Calculated properties

When fluorite cadmium fluoride is calculated with PET-MAD-S 1.6 (machine-learned potential), the lattice thermal conductivity (κ_xx + κ_yy + κ_zz)/3 at 300 K is 4.637 W/(m·K) and the lattice thermal conductivity (κ_xx + κ_yy + κ_zz)/3 at 300 K with one isotope per element is 4.652 W/(m·K). Experimentally, CdF2 (Fm-3m) has a thermal conductivity of 4.4 W/(m K) (300 K, steady-state longitudinal heat flow).